Computed values

[r2SCAN meta-GGA] cubic YP (yttrium(III) phosphide) in Fm3̄m, (001) slab, film thickness 8.4 Å: vacuum work function = 3.87 eV
[HSE06@PBE] (100) orthorhombic Ga₂Al₃P₂As₃ surface in Imm2, film thickness 8.0 Å: calculated direct band gap = 1.883 eV
[PBE+D3(BJ)] rhombohedral Zn₂PI in R3m, 2D form, 1-layer slab: hole effective mass (harmonic mean over directions) = 0.182 m_e
[DFT (PBEsol)] (110) half-Heusler NiMnSb surface in F4̄3m, film thickness 10.3 Å: total magnetic moment per atom = 1.33 μ_B/atom
[HSE06 hybrid DFT] orthorhombic YSc₂N₃ in Pmmm, substitutional carbon impurity at the nitrogen site (C_N) (site 2 of 4), 1/12 substitution: calculated energy of the lowest unoccupied state relative to the highest occupied state = 0.000 eV
[DFT (PBEsol)] cubic AlB₃P₄ in P4̄3m: optical anisotropy Δn (ne − no) = 0.000
[SevenNet-0 (machine-learned potential)] MgZnGe2O6 in Cm: volume per atom = 11.3 Å³/atom
[SevenNet-0 (machine-learned potential)] (110) tetragonal NiCuAl₂ surface in P4/mmm, film thickness 8.3 Å: E_surf = 0.97 J/m²
[DFT (PBEsol)] monoclinic Na₃PS₂Se₂ in P2₁: volume per atom = 22.3 Å³/atom
[DFT (PBEsol)] Nb in Im-3m, (110) surface, 9.4 Å film: vacuum work function = 4.61 eV; vs measured: work function 4.63 eV ((110) face)
[DFT-LDA] Si (elemental silicon): volume per atom = 19.6 Å³/atom; vs measured: volume 20.02 Å³/atom (diffraction)
[PET-OMat-S (machine-learned potential)] Al3AsSb2 in Imm2, (010) surface, 6.3 Å film: E_surf = 0.57 J/m²